compound; symmetry; functional; V/N [A^3/atom]; experimental value
RuSb; P63/mmc; r2SCAN meta-GGA; 19.0; RuSb (Pnma): volume 18.15 Å³/atom (diffraction)
BaNi2F6; P-31m; r²SCAN+U; 15.2; -
Li3AgGe; P63mc; r²SCAN+rVV10; 15.7; -
Ra2FeWO6; I4/mmm; r2SCAN meta-GGA; 14.2; -
KGaSe2; I-42d; r²SCAN+rVV10; 28.0; -
SnSbAs2; R3m; r2SCAN meta-GGA; 25.9; -
CuAsF6; R-3m; r2SCAN meta-GGA; 12.9; -
K2PtBiAs; Amm2; r2SCAN meta-GGA; 31.6; -
Y2Cr3O12; C222; r²SCAN+U; 16.6; -
Li4Sn; R-3m; r2SCAN meta-GGA; 18.4; -
NaMoSi2O6; C2/c; r2SCAN meta-GGA; 11.4; -
CrNbF6; I4/mmm; DFT (PBE); 17.8; volume 16.22 Å³/atom (293 K, diffraction)
Tl2AlF5; Cmcm; r2SCAN meta-GGA; 18.2; volume 19.32 Å³/atom (diffraction)
GdRhTl5; P4/mmm; r2SCAN meta-GGA; 24.9; -
HfAgSn; F-43m; r2SCAN meta-GGA; 22.4; -
CsCl-type LaIn; -; DFT (PBE); 31.1; -
AgBiSeI2; Cmcm; r²SCAN+rVV10; 30.7; -
CaSiB2O6; C2/c; DFT (PBE); 8.4; -
VW2CP; Cmcm; r2SCAN meta-GGA; 12.3; -
PHSF2; P21/c; r²SCAN+D4; 16.3; -
SrAg2Sn2; I4/mmm; DFT (PBE); 26.4; volume 25.58 Å³/atom (diffraction)
V3Ni12Rh8B6; Fm-3m; r2SCAN meta-GGA; 10.7; -
KGeCl3; R-3; r²SCAN+rVV10; 29.9; -
PrMg4Pd2Pb; I4/mmm; r2SCAN meta-GGA; 22.4; -
Mn3Fe2Se6; C2; r2SCAN meta-GGA; 24.8; -
TbRhPd3Cd3; R-3m; r2SCAN meta-GGA; 17.6; -
PdSnI6; R3; r²SCAN+rVV10; 36.6; -
Gd2CuO2N; Immm; r²SCAN+rVV10; 14.5; -
LiMn6Bi6; P-62m; DFT (PBE); 22.2; -
RbBe2AlF8; P-3; r2SCAN meta-GGA; 13.4; -
CoGeN2; Pna21; r2SCAN meta-GGA; 11.2; -
NbFeGe; Pnma; r2SCAN meta-GGA; 14.8; -